Formula  Symmetry  Case  Theory  E_vac − E_CBM [eV]  experiment
PdP2(001) surface  C2/c, monoclinic  terminated by a half layer of Pd, with P beneath, from the bulk band edges  HSE  4.48  -
ordered Sr1.5Ca0.5Ge(011) surface  Ibam, orthorhombic  Ge-terminated, with Sr beneath, from the bulk band edges  HSE  2.83  -
GeS(100) surface  P4/nmm, tetragonal  GeS-terminated, with GeS beneath, from the bulk band edges  r2SCAN+rVV10  4.07  GeS (Pnma): electron affinity 4.11 eV (photoemission ionisation energy minus band gap)
NaAlI4(011) surface  Pnma, orthorhombic  I-terminated, with I and I beneath, from the bulk band edges  HSE  2.45  -
Cu2BeGeTe4(110) surface  I-4, tetragonal  CuBeTe2-terminated, with CuGeTe2 beneath, from the bulk band edges  HSE  5.03  -
AgMgNiF6(001) surface  C2/c, monoclinic  terminated by a half layer of Ag, with 3 F beneath, from the bulk band edges  r2SCAN+U  6.84  -
Ba(PF6)F(01-1) surface  P-1, triclinic  F-terminated, with F, F and P beneath, from the bulk band edges  HSE  1.98  -
Sr2ZnAsP(010) surface  Cmc21, orthorhombic  Sr-terminated, with P beneath, from the bulk band edges  HSE  1.48  -
Rb4Fe2O5(10-1) surface  C2/c, monoclinic  Rb-terminated, with a half layer of O and Rb2Fe2O3 beneath, from the bulk band edges  HSE  0.20  -
La15GdO24(110) surface  C2, monoclinic  LaO2-terminated, with O beneath, from the bulk band edges  r²SCAN  0.46  -
Ba3GdInS6(05-54) surface  R-3c, rhombohedral  S-terminated, with S and S beneath, from the bulk band edges  r2SCAN+rVV10  2.47  -
ordered ZnSe0.25S0.75(100) surface  P-43m, cubic  terminated by a half layer of Zn, with SeS beneath, from the bulk band edges  r²SCAN  3.35  -
La4Cu3MoO12(011) surface  P21/m, monoclinic  O-terminated, with 2 O and La2MoO beneath, from the bulk band edges  r²SCAN  4.91  -
NiSn(SO4)2(100) surface  C2/m, monoclinic  terminated by a half layer of O, with O beneath, from the bulk band edges  HSE  3.58  -
Ba2ZnSi2O7  C2/c  (001) surface, ending in O over Ba and SiO, from the bulk band edges  r²SCAN  1.49  -
Ga4SnSb2Se  I-42m  (101) surface, ending in half a plane of Se over Ga, from the bulk band edges  r2SCAN+rVV10  4.54  -
CdZn3Se4  Amm2  (100) surface, ending in CdZnSe2 over Zn2Se2, from the bulk band edges  r2SCAN+rVV10  4.34  -
low-temperature Ag7PS6 argyrodite(100) surface  -  terminated by AgS (out of Ag2S), with Ag (out of Ag2S), Ag, Ag, 4 S, Ag, S, Ag, Ag, 2 P, Ag, Ag, S, Ag, 4 S, Ag, Ag, Ag2S and Ag2S beneath, from the bulk band edges  HSE  4.23  -
reidite-type HfSiO4(110) surface  -  terminated by 2 O, with HfSi beneath, from the bulk band edges  HSE  1.99  -
NaNb3O8  Ibam  (110) surface, ending in O over O and 2 O, from the bulk band edges  r²SCAN  5.66  -
ordered ZnTe0.5Se0.5(30-1) surface  Cm, monoclinic  Zn3Te2Se2-terminated, with Zn beneath, from the bulk band edges  r2SCAN+rVV10  3.90  -
Li2TiF6(101) surface  P42/mnm, tetragonal  LiF-terminated, with F beneath, from the bulk band edges  r²SCAN  4.22  -
Al4V2O9(0001) surface  P-3c1, trigonal  V-terminated, with 3 O beneath, from the bulk band edges  HSE  2.06  -
Li2CuO2(100) surface  C2/m, monoclinic  Li-terminated, with O beneath, from the bulk band edges  r²SCAN  2.94  -
CuCdF4(101) surface  I4/mcm, tetragonal  F-terminated, with Cu beneath, from the bulk band edges  HSE  3.93  -
Tl2PbGeS4(010) surface  P21/c, monoclinic  Tl-terminated, with S, 2 S (out of GeS2), Ge (out of GeS2), TlPb, S, S, TlPb, Tl, S, GeS2 and GeS2 beneath, from the bulk band edges  HSE  3.46  -
wurtzite-stannite Cu2CdGeS4(120) surface  -  Ge-terminated, with CuS beneath, from the bulk band edges  r²SCAN  4.40  -
BiAsTe3(10-1) surface  P21/m, monoclinic  terminated by 2 Te, with As beneath, from the bulk band edges  r2SCAN+rVV10  4.48  -
ordered Cu2Hg0.6Zn0.4SnS4(20-1) surface  C2, monoclinic  S-terminated, with Zn beneath, from the bulk band edges  r²SCAN  5.47  -
C13H14Cl2N2Pb(011) surface  P21/m, monoclinic  Cl-terminated, with PbH, H, C, CH, H, NCl, C2N and CH beneath, from the bulk band edges  HSE  2.74  -
La4As2O3S6(110) surface  Iba2, orthorhombic  S-terminated, with As, S and La beneath, from the bulk band edges  r²SCAN  4.27  -
BaPd2S4(001) surface  P21/m, monoclinic  terminated by a half layer of Ba2S2, with S beneath, from the bulk band edges  HSE  2.58  -